[r2SCAN] ordered HgGa0.5Al0.5 in C2/m: density of electronic states g(E) within roughly 0.2 eV on either side of the Fermi level = 0.370 states/eV per atom
[vdW-DF-cx] InCdF3 in Pm-3m, at the lattice parameters of InZnF3: computed lowest direct band-gap energy E_dir = 3.112 eV
[r2SCAN] fluorite-type platinum dialuminide, uniaxial strain ε = -3.6% along [001]: calculated density = 8.110 g/cm3, mean NN distance = 2.550 angstrom, smallest first-neighbour distance of platinum = 2.550 angstrom, first-shell Pt bond distance (max.) = 2.550 angstrom, mean transverse strain ε_trans = 1.384 % [experimental value: unstrained PtAl2 (Fm-3m): density = 7.963 g/cm³ (X-ray)]
[HSE06] Nb6ReAl in Pm-3 (remark: doubtful: it includes the strain energy of another functional's geometry): formation energy from the elements = -0.27 eV per atom
[HISS] ZrIr2 in Cmmm: V/N = 15.9 Å3/atom [experimental value: ZrIr2 (Fd-3m): volume = 16.61 Å³/atom (diffraction)]
[PBEsol] ordered Hf1.75Ti0.25N in Imm2: V/N = 14.7 Å3/atom
[HSE12] Ir3Mg in Cmmm, at the lattice parameters of Ir3Zn: computed band gap E_g = 0.00 eV
[LDA] Ni2CuAl in I4/mmm: V/N = 10.8 Å3/atom